AlAsInSb in #17, neutral Al vacancy defect, 32-atom supercell, referenced to the pure elements by MACE-MPA-0 (machine-learned potential) → defect formation energy 1.65 eV
Al₂AsSb in #156 by HSEsol → calculated band gap 0.89 eV
AlAsGa₂InSb₃ in #8 by SevenNet-l3i5 (machine-learned potential) → volume 29.8 Å³ per atom
HfS₈Sn₃ in #1, neutral S vacancy defect (site 2 of 8), 24-atom supercell, referenced to the pure elements by PBE+D3(BJ) → defect formation energy 1.78 eV
BaCuP in P63/mmc, (11-20) surface, 4.1 Å film by PET-OMat-S (machine-learned potential) → surface energy 0.56 J/m²
Ge₂N₄Si (010) surface in #11, t_film = 7.5 Å by vdW-DF-C09 → ionization potential 5.83 eV
CdHgS₂ (112̄0) surface in #156, t_film = 4.2 Å by PBEsol → surface energy 0.26 J/m²
CaMoO₆Sr₂ in #225 by r2SCAN → volume 14.1 Å³ per atom [measured: CaMoO6Sr2 (P21/c): volume = 13.79 Å³/atom (diffraction)]
ZrSnSe3Te in P3m1 by PBE+D3(BJ) → density of states within about 0.4 eV of the Fermi level 0.177 states/eV per atom
6R-calcium disilicide, substitutional Ga on the Si site (site 1 of 2), on 1 of 16 sublattice sites by LDA (remark: doubtful: it includes the strain energy of another functional's geometry) → substitution energy -0.10 eV
CGe₂Sn₃ in #156, neutral Ge-on-C antisite defect, 24 atoms per supercell by r2SCAN → density of states within about 0.4 eV of the Fermi level 0.115 states/eV per atom
wurtzite gallium antimonide (101̄0) surface, t_film = 14.9 Å by WC → ionization potential 4.46 eV [measured: GaSb (F-43m): ionisation energy = 4.71 eV (photothreshold)]
MoP₄ (molybdenum tetraphosphide) in #15, (001) surface, t_film = 10.8 Å by PBEsol → density of states within about 0.2 eV of the Fermi level 0.299 states/eV per atom
BiI₂LaO₂, 2D slab by PBE+rVV10L (remark: doubtful) → electron affinity 4.86 eV
3R-MoSe2 in R3m, neutral Mo interstitial, 36-atom cell, Se-rich by LDA (remark: doubtful: it includes the strain energy of another functional's geometry) → defect formation energy 5.33 eV
AlGaIn₂N₄ (112̄0) surface in #156, t_film = 6.7 Å by PBE → ionization potential 5.44 eV
BeZnTa6Ga2 in Amm2 by PET-OMat-S (machine-learned potential) → transverse speed of sound in a polycrystal 2.624 km/s, elastic Debye temperature 344.2 K
NbMoCo6 in P-6m2, Pt substituting for Co (site 2 of 2), 1 in 18 by r2SCAN (remark: doubtful: the cells may be in different spin or electronic states, so their differences needn't come from the stated change) → substitution energy -1.60 eV
monoclinic GaInO₃ (100) surface, t_film = 19.4 Å by PBE → ionization potential 6.63 eV
Ga₂SSe in #164, 2D slab, 4-layer stack by PBEsol+D3(BJ) → calculated smallest direct gap 1.376 eV
Hf₂SSe₄Sn₂Te₃ in #1 by r2SCAN → volume 35.5 Å³ per atom
C₃GeSi₃Sn in #156, neutral Ge vacancy defect, 32-atom supercell, referenced to the pure elements by PET-OMAD-S (machine-learned potential) → defect formation energy -0.77 eV
MoO₆W in #6, 2D slab, number of layers: 1 by LDA (remark: doubtful) → ionization potential 8.96 eV
AgAl in R-3m, (11-20) surface, 5.9 Å film by PBE → surface energy 0.79 J/m²
Nb2N3 in P-3m1, (10-10) surface, 5.2 Å film by r2SCAN → work function 3.85 eV
HgS₂Zn in #156, substitutional Ag on the Hg site (site 1 of 2), on 1 of 8 sublattice sites by PBE+D4 (remark: doubtful: it includes the strain energy of another functional's geometry) → substitution energy 0.51 eV
Al₃As₃B₂P₂ in #160 by PBE → calculated band gap 0.62 eV
hexagonal germania by PBEsol → volume 13.1 Å³ per atom [measured: volume = 13.53 Å³/atom (diffraction)]
SSb₄Se₅ in #31 by PBE+D3(BJ) → density 5.831 g/cm³, mean distance to the nearest neighbour 2.657 Å, lattice constant a 3.966 Å, lattice constant b 11.68 Å, lattice constant c 11.24 Å, mean distance from Se to its nearest neighbour 2.702 Å
PdPtSi₂ in #11 by PBE → density of states within about 0.2 eV of the Fermi level 0.248 states/eV per atom
GeO₄Si in #65 by PBE (remark: doubtful: it includes the strain energy of another functional's geometry) → energy of formation -2.08 eV per atom
γ′-Co₃Nb, neutral Nb vacancy defect, 32 atoms per supercell by PBE → density of states within about 0.4 eV of the Fermi level 1.033 states/eV per atom, spin polarisation near the Fermi level -45.66 %, net spin moment of the cell 17.37 μB, largest spin moment on one atom 1.090 μB